DFT results

Calculations on Ge2SeTe (space group Cm) (Cm order with 50% unlike pairs) with r²SCAN yield a total energy with respect to the Cm configuration with 39% unlike-atom pairs of -7.171 meV/atom.

With MACE-MPA-0 (machine-learned potential), we obtain for CuNi4FeS8 (space group F-43m) (remark: without LO-TO splitting) a highest phonon wavenumber at q = 0 (without LO–TO splitting) of 375 cm⁻¹.

With optB88-vdW, we obtain for bilayer calcium ruthenate (space group I4/mmm) (remark: doubtful: it includes the strain energy of another functional's geometry) a formation energy per atom of -2.2 eV atom⁻¹.

Calculations on a sheet of GeSb2Te4 (+2% biaxial strain in its plane) with rSCAN yield a strain energy per atom of 6.122 meV/atom and an avg. in-plane σ2D (tension > 0) of 2.196 N/m.

With r²SCAN, we obtain for CoMgCr4O8 (space group F-43m) (remark: not the ground state) a formation energy per atom of -2.4 eV atom⁻¹.

With GGA-PBEsol, we obtain for CuV2Se4 (space group Fd-3m) (at the lattice parameters of CuCr2Se4) a net magnetization of 0.4 μB/atom.

With PET-OMat-S+D3(BJ) (machine-learned potential), we obtain for hexagonal cadmium(II) telluride (space group P63mc) (+1.5% [1-100] uniaxial strain) a volume per atom of 35 Å3/atom. Experiment gives unstrained CdTe (F-43m) a volume of 34.01 Å³/atom (diffraction).

With r²SCAN, we obtain for MnP-type iron(III) phosphide (remark: doubtful) a N(E) within ~0.2 eV of EF of 0.084 states/eV per atom.

Calculations on cubic lead hafnium oxide (space group Pm-3m) (starting from the Pm-3m structure) with PET-MAD-S 1.6 (machine-learned potential) yield a volume per atom of 14 Å3/atom. Measurements on PbHfO3 (Pbam) find a volume of 14.10 Å³/atom (100 K, diffraction).

Calculations on Cu2CoSnSe4 (space group C2) (+3% biaxial strain in the (001) plane) with SevenNet-0 (machine-learned potential) yield a volume per atom of 24 Å3/atom. In the lab, unstrained Cu2CoSnSe4 (I-42m) shows a volume of 22.72 Å³/atom (diffraction).

Calculations on AuSi2N3 (space group Cmc21) (+1.2% biaxial strain in the (100) plane) with r²SCAN yield an a-axis length of 9.481 Å, a b-axis length of 5.647 Å, a lattice parameter c of 5.067 Å, a mass per unit volume of 7.227 g cm⁻³, an avg. NN distance rNN of 1.818 Å and a shortest bond length from Si to its first coordination sphere of 1.750 Å.

With PBE+U, we obtain for TlMnNiF6 (space group Imma) an a-axis length of 7.214 Å, a b-axis length of 7.748 Å and a lattice parameter c of 10.13 Å.

Calculations on Hg2AuBi (space group F-43m) (at 6 GPa) with r²SCAN yield a volume per atom of 22 Å3/atom.

With PET-OMAD-S (machine-learned potential), we obtain for zinc-blende beryllium monosulfide an incompressibility of 93 GPa. As measured, BeS (F-43m) has a bulk modulus of 105 GPa.

Calculations on Fe5Cu4Pt (space group P4/mmm) with GGA-PBEsol yield a volume per atom of 12 Å3/atom.

With PBE+U, we obtain for Eu4Ir7As6 (space group Im-3m) a volume per atom of 19 Å3/atom.

With PET-OMAD-S (machine-learned potential), we obtain for Sc3In2N5 (space group I4/mmm) a volume per atom of 12 Å3/atom.

With GGA-PBE, we obtain for aluminium arsenide (uniaxial [001] strain of +4.5%, laterally clamped) (remark: without LO-TO splitting) a highest phonon wavenumber at q = 0 (without LO–TO splitting) of 329 cm⁻¹. Measurements on unstrained AlAs (zinc blende, F-43m) find a highest zone-centre phonon of 363 cm⁻¹ (Raman).

Calculations on MnNiV2O7 (space group C2) with GGA-PBE (remark: not the ground state) yield a mass per unit volume of 4.036 g cm⁻³, an avg. NN distance rNN of 1.783 Å, an a-axis length of 6.417 Å, a b-axis length of 8.564 Å, a lattice parameter c of 5.040 Å and a β angle of the conventional unit cell of 103.4 deg.

Calculations on K3LiO2 (space group Pn-3m) with LDA yield a hole effective mass (harmonic mean over directions) of 3.784 m_e.

With r²SCAN, we obtain for MgHgZn2Te4 (space group P-4m2) (-1.5% [100] uniaxial strain) a lowest zone-center optical phonon frequency (negative if imaginary) of 25.79 cm⁻¹.

With GGA-PBEsol, we obtain for CoSe (space group P63/mmc) (remark: without LO-TO splitting) a highest phonon wavenumber at q = 0 (without LO–TO splitting) of 254 cm⁻¹.

Calculations on a sheet of ScSbSe2Te (+1% biaxial strain in its plane) with GGA-PBE (remark: without LO-TO splitting) yield a highest phonon wavenumber at q = 0 (without LO–TO splitting) of 244 cm⁻¹.

Calculations on Pt2AuAg (space group C2/m) with GGA-PBEsol yield a N(E) within ~0.2 eV of EF of 0.490 states/eV per atom.